Calculated properties

DD-RSH-CAM run on LaLuY2O6 in Pm, #6, [100] axis strained uniaxially by +0.5% finished: computed bandgap = 6.66 eV
SCAN run on Mg4ZnO5 in I4/m finished: computed bandgap = 4.05 eV
B1WC run on R-Nb2O5 in C2/m, +5.4% shear strain between [010] and [001] finished: computed bandgap = 3.58 eV [observed: unstrained Nb2O5 (phase not stated): band gap = 3.4 eV (approximate)]
SOGGA11-X run on Cs6OTe2 in P-3m1, #164 finished: computed bandgap = 3.72 eV
GFN1-xTB (tight binding) run on B2NP in P-4m2, #115, [001] axis strained uniaxially by +1% finished: computed bandgap = 2.67 eV
WC run on AuHg2BSe4 in I-4 finished: computed bandgap = 0.00 eV
TPSS run on HfAl5 in Cmmm, +2% uniaxial strain along [001], other dimensions held finished: computed bandgap = 0.00 eV
DD-RSH-CAM run on In2Al2Te3S3 in Cm, #8 finished: computed bandgap = 1.20 eV
HSE06 run on MgCdZn2O4 in R3m, #160 finished: computed bandgap = 2.01 eV
MS-PBEl run on KAlSe2 in I-42d, #122 finished: computed bandgap = 3.41 eV
LDA run on Rb3NbSe4 in I-43m, #217 finished: computed bandgap = 1.70 eV
HSE12 run on 9R copper finished: computed bandgap = 0.00 eV [observed: Cu (Fm-3m): band gap = 0 eV (a metal, no gap)]
PBEsol run on In2Al2NP3 in Pmm2, -3% uniaxial strain along [010] (remark: doubtful: the gap is so narrow that the bands may be crossed or inverted) finished: computed bandgap = 0.14 eV
LDA run on SrCaAl2 in Amm2, #38 finished: computed bandgap = 0.00 eV
PBE0+SOC run on Tl2Ga2Se3Te in R3m finished: computed bandgap = 0.95 eV
B3LYP run on MnPd2O6 in P-31m, #162 finished: computed bandgap = 2.83 eV